{"formula": "rhombohedral Cs2Rb2HgSb2", "sg": "R-3m", "xc": "GGA-PBEsol", "remark": "doubtful", "εs": 9}
{"formula": "NiB2SiO6", "sg": "R-3", "xc": "GGA-PBEsol", "formation energy from the elements [eV atom⁻¹]": -2.2}
{"formula": "monoclinic Si5C2Sn3", "sg": "Cm", "case": "at 5 GPa", "xc": "GGA-PBEsol", "density of electronic states g(E) within roughly 0.2 eV on either side of the Fermi level [states/eV per atom]": 0.190}
{"formula": "orthorhombic Ga2STe2", "sg": "Imm2", "xc": "DFT-LDA", "volume [Å³ per atom]": 27}
{"formula": "tetragonal CdMnSi", "sg": "P4/nmm", "xc": "OFR2", "density of electronic states g(E) within roughly 0.4 eV on either side of the Fermi level [states/eV per atom]": 0.478, "largest atomic spin magnetic moment [μB]": 2.171}
{"formula": "monoclinic C5H13Cl3N2Zn", "sg": "P2_1", "xc": "DD-r²SCANH", "computed band-gap energy [eV]": 8.7}
{"formula": "monoclinic Al2Ga2N2PAs", "sg": "Pm", "xc": "HSE", "density of electronic states g(E) within roughly 0.4 eV on either side of the Fermi level [states/eV per atom]": 0.043}
{"formula": "trigonal WMoS2Se2", "sg": "P3m1", "experiment": "WMoS2Se2 (alloy, P63/mmc): optical gap 1.74 eV (nanostructure, UV-Vis absorbance)", "xc": "HSE06+D3(BJ)", "computed minimum direct band gap [eV]": 1.836}
{"formula": "orthorhombic Mn3B4", "sg": "Immm", "case": "+2% biaxial strain in the (010) plane, other dimensions held", "xc": "GGA-PBEsol", "nearest-neighbor distance averaged over all atoms [Å]": 1.932, "d_min(B–first shell) [Å]": 1.729, "maximum first-shell bond length around boron [Å]": 1.766}
{"formula": "trigonal YSc2Se3", "sg": "P-3m1", "xc": "MACE-MPA-0 (machine-learned potential)", "lowest optical-branch frequency at the BZ center (negative for an imaginary mode) [cm⁻¹]": 84.46}
{"formula": "Heusler Co2MnGa", "experiment": "saturation moment per atom 1.01 μB (cubic Heusler)", "xc": "r²SCAN+SOC", "total magnetic moment per atom [μB per atom]": 1.1}
{"formula": "trigonal ScTiTaO6", "sg": "P-31c", "xc": "DD-r²SCANH", "computed minimum direct band gap [eV]": 5.128}
{"formula": "tetragonal Sr4Sb2O", "sg": "I4mm", "xc": "SCAN", "formation energy from the elements [eV atom⁻¹]": -1.8}
{"formula": "orthorhombic AgFeSnSe4", "sg": "Imma", "case": "-1% biaxial strain in the (001) plane", "xc": "SevenNet-0 (machine-learned potential)", "strain energy per atom [meV atom⁻¹]": 0.671, "mean in-plane stress σ∥ (positive = tensile) [GPa]": -0.456}
{"formula": "trigonal RbLiPtF6", "sg": "P-31c", "xc": "GGA-PBEsol", "εs": 5}
{"formula": "rhombohedral MgZr2Pt4Zn", "sg": "R-3m", "case": "R-3m order with 50% unlike pairs", "xc": "r²SCAN+SOC", "remark": "doubtful: it includes the strain energy of another functional's geometry", "configurational energy relative to the ordered R-3m structure containing 100% unlike pairs [meV atom⁻¹]": 40.71}
{"formula": "KCdCO3F", "sg": "P-6m2", "case": "at 6 GPa", "xc": "r²SCAN", "average electron effective mass [mₑ]": 0.44}
{"formula": "tetragonal TaRu", "case": "+1% biaxial strain in the (100) plane, other dimensions held", "xc": "HSE", "density of electronic states g(E) within roughly 0.2 eV on either side of the Fermi level [states/eV per atom]": 0.634, "Fermi velocity averaged over the Fermi surface [10⁵ m/s]": 7.197}
{"formula": "tetragonal PtAgIr6", "sg": "P4/mmm", "xc": "SevenNet-0 (machine-learned potential)", "remark": "without LO-TO splitting", "maximum zone-center phonon frequency (no LO-TO splitting) [cm⁻¹]": 158}
{"formula": "Cd2Pb2SeTe3", "sg": "Amm2", "xc": "SOGGA", "reciprocal of the direction-averaged inverse hole effective mass [mₑ]": 0.513, "optical transition energy (median) [eV]": 3.466}
{"formula": "Cu3Au-type Pt3Sn", "xc": "r²SCAN-L", "computed band-gap energy [eV]": 0.0}
{"formula": "trigonal VTa2TiN4", "sg": "P3m1", "xc": "WC", "computed band-gap energy [eV]": 0.0}
{"formula": "monoclinic WAg2Ni2", "sg": "C2/m", "xc": "GGA-PBEsol", "volume [Å³ per atom]": 14}
{"formula": "tetragonal K3In2Br5", "sg": "I4/mmm", "case": "-1.2% biaxial strain in the (100) plane", "xc": "HSE", "computed band-gap energy [eV]": 2.3}
{"formula": "monoclinic ZrPd3Ge4", "sg": "Pm", "xc": "r²SCAN", "mean first-shell distance at the Pd site [Å]": 2.772}
{"formula": "rock-salt yttrium monoselenide", "sg": "Fm-3m", "case": "+1.6% uniaxial strain along [001]", "xc": "GGA-PBEsol", "density of electronic states g(E) within roughly 0.2 eV on either side of the Fermi level [states/eV per atom]": 0.495, "Fermi velocity averaged over the Fermi surface [10⁵ m/s]": 8.347, "strain energy per atom [meV atom⁻¹]": 3.326, "axial stress under uniaxial loading (tensile positive) [GPa]": 3.075}
{"formula": "trigonal Ca3ZnTaNbO9", "sg": "P3m1", "xc": "HSE", "mass per unit volume [g/cc]": 5.269, "nearest-neighbor distance averaged over all atoms [Å]": 2.035, "unit cell dimension a [Å]": 5.587, "c lattice constant [Å]": 7.035, "avg. NN distance at the Ca site (12 neighbors) [Å]": 2.838}
{"formula": "monoclinic LaV2O6", "sg": "C2/m", "case": "+1.5% biaxial strain in the (010) plane", "xc": "PET-OMat-S (machine-learned potential)", "volume [Å³ per atom]": 17}
{"formula": "orthorhombic Sr2Mg2SiGe", "sg": "Pmc2_1", "xc": "r²SCAN", "volume [Å³ per atom]": 26}
{"formula": "trigonal lithium hexafluorohafnate (Li2HfF6)", "sg": "P-31m", "case": "at 6 GPa", "xc": "QSGW", "remark": "doubtful: the step to a band edge, which was taken from another method's bands, may not hold here", "computed band-gap energy [eV]": 14.0}
{"formula": "Sn2Te", "sg": "Cmcm", "xc": "HSE12s", "density of electronic states g(E) within roughly 0.2 eV on either side of the Fermi level [states/eV per atom]": 0.062}
{"formula": "WO3", "sg": "P-421m", "case": "-2.4% uniaxial strain along [001]", "experiment": "unstrained WO3 (P21/c): smallest direct gap 3.5 eV (direct optical gap, photoelectrochemical)", "xc": "M06-SX", "remark": "doubtful: the cell's symmetry or starting geometry may have kept it from a lower structure", "computed minimum direct band gap [eV]": 3.361}